Calculated properties

According to DFT (r2SCAN), zinc-blende ZnSe [F-43m, cubic] has a computed band gap of 1.85 eV. Measurements on it find a band gap of 2.58 eV (298 K, direct). At the r2SCAN+rVV10 level, Sr4CdTl3 [I4/mmm] shows a largest atomic moment of 0.17 μB, a magnetisation of 0.00 T, a size of the spin polarisation at Fermi level of 0.00 % and a lead of parallel spins over the best other order of -6 meV per magnetic atom. At the DFT (r2SCAN) level, CaIn5O8 [F-43m] shows a volume of 14.2 Å³ per atom. According to BEEF-vdW, SrNdGaO₄ [I4mm, tetragonal] has a formation energy of -2.69 eV per atom. At the DFT (r2SCAN) level, SrCaP₂ [P-62m, hexagonal] shows a bulk modulus of 52 GPa. At the rev-vdW-DF2 level, PrNdSb₄ [C2/m, monoclinic] (remark: 4f moments left out) shows a net magnetic moment of 0.00 μB per atom. At the r2SCAN, from the Fermi surface level, WNi₂ [Immm, orthorhombic] shows a mean plasma frequency of 5.33 eV. At the DFT (r2SCAN) level, Mg₄CdTe₅ [P3m1, trigonal] shows a lattice thermal conductivity in its best direction at 300 K by the Boltzmann equation in r2SCAN of 7.73 W/(m K). At the hybrid DFT (HSE06) level, ScInF₆ [R-3, rhombohedral] shows a computed least direct gap of 8.38 eV. According to vdW-DF-cx, Cu₂MgIn₂S₅ [Cm, monoclinic] has a net magnetic moment of 0.00 μB per atom. At the DFT (r2SCAN) level, Fe2Pd5 [C2/c] shows a largest atomic moment of 3.48 μB, a magnetisation of 0.96 T, a size of the spin polarisation at Fermi level of 66 % and a lead of parallel spins over the best other order of 47 meV per magnetic atom. At the DFT (r2SCAN) level, NaCl-type HgSe shows a volume of 23.6 Å³ per atom. In the lab, HgSe (F-43m) shows a volume of 28.15 Å³/atom (diffraction). According to DFT (r2SCAN), ZnIn₂SnP₄ [I-42m, tetragonal] has a lattice thermal conductivity along a at 300 K by the Boltzmann equation in r2SCAN of 38.19 W/(m K), a lattice thermal conductivity along b at 300 K by the Boltzmann equation in r2SCAN of 38.19 W/(m K), a lattice thermal conductivity along c at 300 K by the Boltzmann equation in r2SCAN of 39.03 W/(m K), a free path beyond which half of the heat is carried at 300 K by the Boltzmann equation in r2SCAN of 436.9 nm, a mean lattice thermal conductivity with one isotope of each element at 300 K by the Boltzmann equation in r2SCAN of 40.93 W/(m K) and a share of the heat-carrying phonons' scattering that is by four-phonon collisions at 300 K by the Boltzmann equation in r2SCAN of 19.6 %. At the r2SCAN+U+rVV10 level, the (10-13) surface of HoCrTeO6 [P-31c] (remark: may be polar) shows a surface energy of 1.59 J/m². At the DFT (r2SCAN) level, Ho₅NiPb₃ [P6₃/mcm, hexagonal] shows a density of 10.57 g/cm³, an energy above competing phases of 13 meV/atom and a states at Fermi level of 0.73 per eV per atom. At the HSEsol level, TlAs₃O₈ [P-3, trigonal] shows a computed least direct gap of 4.88 eV, a computed band gap with spin-orbit coupling of 3.84 eV, a density of 5.32 g/cm³ and an energy above competing phases of 25 meV/atom.